crystal  space group  case  method  remark  result  observed
Si7B5C7  Cm, no. 8  -  DFT-r2SCAN  -  calculated density 2.91 g cm⁻³; ΔE vs. competing phases 77 meV per atom; energy of cohesion 6.31 eV atom⁻¹  -
Mg11GeSe8S4  R-3m  -  DFT-r2SCAN  -  calculated density 3.85 g cm⁻³; ΔE vs. competing phases 50 meV per atom; energy of cohesion 3.67 eV atom⁻¹  -
RbInW2O8  C2/c  -  DFT-r2SCAN  -  G 37 GPa; tensile modulus 96 GPa  -
thulium copper tungsten oxide TmCuW2O8  P2/c, no. 13  -  DFT-HSE06  -  calculated density 8.27 g cm⁻³; ΔE vs. competing phases 50 meV per atom  -
Ni16USi7O32  P-43m, no. 215  -  r²SCAN+U  -  cell volume per atom 9.7 Å³ per atom  -
titanium silver carbide Ti2AgC  P4/nmm, no. 129  -  DFT-r2SCAN  -  cell volume per atom 14.0 Å³ per atom  -
La2GeS  R-3m, no. 166  treated as non-magnetic  r²SCAN+rVV10  -  calculated E_gap 0.00 eV  -
niobium phosphide NbP  P6_3/mmc, no. 194  -  DFT-r2SCAN  -  bulk modulus K 179 GPa  NbP (I41md): bulk modulus = 207 GPa (synchrotron XRD in a diamond anvil cell)
cobalt gold oxide CoAuO2  P6_3/mmc, no. 194  face: (0 0 1)  r²SCAN, with faces that a learned potential relaxed and DFT didn't  -  E_form of a 5 nm particle from MLFF-relaxed slabs not re-relaxed in DFT -0.780 eV atom⁻¹  -
cesium ruthenium aluminum arsenide CsRu4Al2As2  P4/mmm, no. 123  -  DFT-r2SCAN  -  E_f -0.41 eV atom⁻¹  -
Ta3GeSi5  C2, no. 5  (201) surface  DFT-r2SCAN  on (201), next to Si and Ta  dissociative chemisorption energy of N2 with fragments on neighbouring sites at the r²SCAN level -1.94 eV  -
Ga2SiO5  Pnma, no. 62  -  DFT-HSE06  -  net spin moment 0.00 μB/atom  -